RPBE run on PdHf2H2 (#139), compare: mixture finished: volume in RPBE = 12.96 Å³ per atom, formation energy in RPBE = -0.453 eV per atom
RPBE run on NiAs-type IrTe, compare: mixture finished: volume in RPBE = 21.06 Å³ per atom, formation energy in RPBE = 0.133 eV per atom [observed: volume 18.09 Å³/atom (diffraction)]
RPBE run on AlGeO4B (#62), compare: mixture finished: volume in RPBE = 11.87 Å³ per atom, formation energy in RPBE = -2.134 eV per atom
RPBE run on cuprostibite (Cu2Sb), compare: elements finished: volume in RPBE = 17.21 Å³ per atom, formation energy in RPBE = 0.025 eV per atom [observed: volume 16.28 Å³/atom (diffraction), formation enthalpy -12 kJ/mol (thermochemical compilation)]
RPBE run on PtZnSi (F-43m), compare: structure finished: volume in RPBE = 17.10 Å³ per atom, formation energy in RPBE = -0.410 eV per atom
RPBE run on In2Zn2La (#139), compare: elements finished: volume in RPBE = 23.98 Å³ per atom, formation energy in RPBE = -0.393 eV per atom
RPBE run on Cs2SnGeBr6 (P21/m), compare: mixture finished: volume in RPBE = 51.57 Å³ per atom, formation energy in RPBE = -1.202 eV per atom
RPBE run on Fe2B3 (#194), compare: mixture finished: volume in RPBE = 8.01 Å³ per atom, formation energy in RPBE = -0.206 eV per atom
RPBE run on CaPd2As2 (I4/mmm), compare: mixture finished: volume in RPBE = 20.01 Å³ per atom, formation energy in RPBE = -0.683 eV per atom
RPBE run on CaMoTeO6 (P-421m), compare: mixture finished: volume in RPBE = 17.49 Å³ per atom, formation energy in RPBE = -1.868 eV per atom
RPBE run on CaC2-type YC2, compare: mixture finished: volume in RPBE = 14.33 Å³ per atom, formation energy in RPBE = -0.192 eV per atom [observed: volume 13.95 Å³/atom (diffraction), formation enthalpy -0.376 eV/atom (298.15 K)]
RPBE run on Zn17Tm2 (#166), compare: elements (remark: 4f levels left out) finished: volume in RPBE = 16.54 Å³ per atom, formation energy in RPBE = -0.203 eV per atom [observed: volume 15.91 Å³/atom (diffraction)]